DFT results

When Ge5Si2C in Cmm2, no. 35 is calculated with AM05, the D(E) averaged from about 0.2 eV below to about 0.2 eV above E_F is 0.081 states/eV per atom.

We ran r2SCAN+D3(BJ)-ATM on La2C in P-3m1, no. 164 (with the lattice vectors of Y2C) and found that its D(E) averaged from about 0.2 eV below to about 0.2 eV above E_F is 0.417 states/eV per atom, its average Fermi velocity is 2.896 10⁵ m/s, its free-carrier plasma energy averaged over all directions is 2.102 eV, its Drude ħω_p (ab-plane component) is 1.965 eV, its c-axis unscreened plasma energy is 2.350 eV and its ρ_0λ averaged over transport directions is 47.86 10⁻¹⁶ Ω m².

We ran N12 on In3BN2P2 in Pm, no. 6 (with the lattice vectors of Ga3BN2P2) and found that its D(E) averaged from about 0.2 eV below to about 0.2 eV above E_F is 0.054 states/eV per atom.

When Pt5V in Cmmm, no. 65 (with the lattice vectors of TiPt5) is calculated with MS-B86bl, the D(E) averaged from about 0.2 eV below to about 0.2 eV above E_F is 1.103 states/eV per atom, the electron spin polarization in an energy window around E_F is 26.54 % and the highest spin magnetic moment among all atomic sites is 1.323 μB.

When Mn2YSi2 in I4/mmm, no. 139 (with the lattice vectors of ScMn2Si2) is calculated with LDA, the D(E) averaged from about 0.2 eV below to about 0.2 eV above E_F is 0.563 states/eV per atom, the electron spin polarization in an energy window around E_F is 26.48 % and the highest spin magnetic moment among all atomic sites is 1.530 μB. Experiment gives unstrained Mn2YSi2 (I4/mmm) an ordered moment of 2.4 μB (for Mn, 80 K, neutron powder diffraction).

When RuV3 in Cmcm, no. 63 is calculated with mBEEF, the D(E) averaged from about 0.2 eV below to about 0.2 eV above E_F is 0.531 states/eV per atom.

When Ru2HfGe in Fm-3m, no. 225 is calculated with GGA-PBEsol, the D(E) averaged from about 0.2 eV below to about 0.2 eV above E_F is 0.098 states/eV per atom.

When Pb2AgCuN2O2 in Pm, no. 6 is calculated with r²SCAN, the D(E) averaged from about 0.2 eV below to about 0.2 eV above E_F is 0.197 states/eV per atom.